Calculated properties

When Mg2Mn5Se2Te5 [R3m] is calculated with DFT (PBEsol) (remark: not the ground state), the volume is 29.3 Å³ per atom.
When Sn7Si3 [R3m] is calculated with DFT (PBEsol), the volume is 30.0 Å³ per atom.
When β-Ga2O3 is calculated with HISS, the volume is 10.3 Å³ per atom. Experimentally, Ga2O3 (C2/m) has a volume of 10.44 Å³/atom (273 K, diffraction).
When W2IrRu [I4/mmm] is calculated with HSE12s, the volume is 14.5 Å³ per atom.
We ran DFT-LDA on Zr2N2Se [P63/mmc] (at 4 GPa) and found that its volume is 14.3 Å³ per atom.
When GaAlBP3 [P3m1] is calculated with AM05, the volume is 17.3 Å³ per atom.
When AuCuInGaTe2Se2 [P1] is calculated with HSE06 hybrid DFT, the volume is 27.4 Å³ per atom.
We ran mBEEF on CaMgS2 [R-3m] and found that its volume is 20.5 Å³ per atom.
When CsAcSeTe [R3m] (ε_[0001] = -1.6%, uniaxial) is calculated with HSE06 hybrid DFT, the volume is 42.1 Å³ per atom.
When MgZnO2 [P-3m1] (P = 5 GPa) is calculated with vdW-DF-cx, the volume is 9.4 Å³ per atom.
We ran HISS on CrAu4 [C2/m] ((001) plane strained biaxially by +4.5%) and found that its volume is 17.8 Å³ per atom.
We ran PET-OMAD-S+D3(BJ) (machine-learned potential) on Ag2Te [P2_12_12_1] and found that its volume is 21.0 Å³ per atom. In experiments on Ag2Te (P21/c), the volume is 22.58 Å³/atom (295 K, diffraction).
When Al2Rh [Pmmm] is calculated with r2SCAN meta-GGA, the volume is 14.0 Å³ per atom.
When BaSrAg4 [Immm] is calculated with SG4, the volume is 27.0 Å³ per atom.
When ZrTi3Sb2P2 [P3m1] is calculated with optB86b-vdW, the volume is 18.7 Å³ per atom.
We ran HSE06 hybrid DFT on TiTa2C3 [Immm] and found that its volume is 10.7 Å³ per atom.